First-principles data

We ran r2SCAN+D3(BJ) on GaOBr (gallium oxybromide) in Pmmn and found that its calculated density is 5.209 g/cm^3, its mean nearest-neighbor separation is 2.117 Å, its unit-cell edge length a is 3.382 Å, its lattice parameter b is 3.705 Å, its unit cell dimension c is 8.427 Å and its ⟨d<sub>NN</sub>⟩ (Ga site, 4-fold coordination) is 2.017 Å.
We ran DFT (PBEsol) on Pd<sub>5</sub>Cu<sub>4</sub>Ge<sub>2</sub>Sb in P3m1 and found that its calculated density is 10.18 g/cm^3, its mean nearest-neighbor separation is 2.506 Å, its unit-cell edge length a is 4.216 Å, its unit cell dimension c is 11.16 Å and its average distance from the Pd site to the atoms in its nearest-neighbour shell is 2.815 Å.
We ran DFT (r2SCAN) on AcRuCoO<sub>6</sub> in P-31c and found that its calculated density is 6.804 g/cm^3, its mean nearest-neighbor separation is 1.952 Å, its unit-cell edge length a is 5.065 Å and its unit cell dimension c is 10.61 Å.
We ran DFT (r2SCAN) on MgNbCu4 in F-43m and found that its calculated density is 7.519 g/cm^3, its mean nearest-neighbor separation is 2.578 Å, its unit-cell edge length a is 6.897 Å and its ⟨d<sub>NN</sub>⟩ (Nb site, 16-fold coordination) is 2.891 Å.
When CaSb<sub>4</sub> in P2<sub>1</sub>/c is calculated with DFT (r2SCAN), the calculated density is 4.782 g/cm^3, the mean nearest-neighbor separation is 2.892 Å, the unit-cell edge length a is 6.163 Å, the lattice parameter b is 6.328 Å, the unit cell dimension c is 9.487 Å and the conventional-cell β is 98.32 degrees.
When Sb<sub>4</sub>TeSe<sub>3</sub>I<sub>4</sub> in P3m1 is calculated with HSE06+D3, the calculated density is 5.505 g/cm^3, the mean nearest-neighbor separation is 2.894 Å, the unit-cell edge length a is 8.287 Å, the unit cell dimension c is 6.894 Å and the ⟨d<sub>NN</sub>⟩ (I site, 3-fold coordination) is 3.167 Å.
We ran DFT (PBEsol) on ErZn<sub>5</sub> in P6/mmm and found that its calculated density is 8.348 g/cm^3, its mean nearest-neighbor separation is 2.642 Å, its unit-cell edge length a is 5.227 Å, its unit cell dimension c is 4.154 Å and its ⟨d<sub>NN</sub>⟩ (Er site, 18-fold coordination) is 3.232 Å. As measured, ErZn5 (P6/mmm) has a = 5.388, c = 4.185 Å (diffraction).
We ran DFT (PBEsol) on CoCu in Pm-3m and found that its calculated density is 9.362 g/cm^3, its mean nearest-neighbor separation is 2.416 Å, its unit-cell edge length a is 2.790 Å and its ⟨d<sub>NN</sub>⟩ (Cu site, 8-fold coordination) is 2.416 Å.